We ran DFT-r2SCAN on Na<sub>4</sub>Sn<sub>4</sub>C<sub>6</sub>O<sub>12</sub>F<sub>6</sub> [P-1] and found that its volume is 13.8 Å³ per atom. Experiment gives it a volume of 14.02 Å³/atom (302 K, diffraction).
When CdAu<sub>4</sub> [I4/m] is calculated with DFT-r2SCAN, the volume is 17.9 Å³ per atom.
When LiBF<sub>4</sub> (lithium tetrafluoroborate) [P2<sub>1</sub>] is calculated with DFT-r2SCAN, the volume is 10.4 Å³ per atom. Experimentally, LiBF4 (P3121) has a volume of 12.67 Å³/atom (200 K, diffraction).
We ran r2SCAN+rVV10 on Cd<sub>2</sub>SeCl<sub>2</sub> [I-4m2] and found that its volume is 27.2 Å³ per atom.
We ran DFT-HSE06 on Hg<sub>2</sub>Ge<sub>2</sub>O<sub>5</sub> [C2/m] and found that its volume is 15.9 Å³ per atom.
When Al<sub>4</sub>Sc<sub>3</sub>CaLi<sub>2</sub> [P4/mmm] is calculated with DFT-r2SCAN, the volume is 20.5 Å³ per atom.
When AlZnCsS<sub>3</sub> [Amm2] is calculated with DFT-r2SCAN, the volume is 24.9 Å³ per atom.
When Hg<sub>3</sub>Li<sub>5</sub> [P6<sub>3</sub>/mcm] is calculated with r2SCAN+rVV10, the volume is 18.4 Å³ per atom.
When Be<sub>3</sub>OsLiSi [R3m] is calculated with DFT-PBEsol, the volume is 9.9 Å³ per atom.
When α-lithium gallate is calculated with DFT-HSE06, the volume is 8.8 Å³ per atom. Experiment gives LiGaO2 (Pna21) a volume of 10.75 Å³/atom (diffraction).
We ran DFT-r2SCAN on Ga<sub>8</sub>Tc<sub>3</sub>Th<sub>3</sub> [Immm] and found that its volume is 18.9 Å³ per atom.
When AgNaBr<sub>2</sub> [P4/mmm] is calculated with DFT-r2SCAN, the volume is 25.0 Å³ per atom.
When VCaLiO<sub>4</sub> [Cmcm] is calculated with DFT-r2SCAN, the volume is 12.7 Å³ per atom.
We ran DFT-r2SCAN on PbCs<sub>2</sub>GeBr<sub>6</sub> [P2<sub>1</sub>/m] and found that its volume is 39.5 Å³ per atom.
We ran r2SCAN+rVV10 on TiNiTlTe<sub>3</sub> [P2<sub>1</sub>/m] and found that its volume is 26.1 Å³ per atom.
When tetragonal thallium monosulfide [I4/mcm] is calculated with DFT-r2SCAN, the volume is 26.8 Å³ per atom. In the lab, TlS (I4/mcm) shows a volume of 25.76 Å³/atom (diffraction).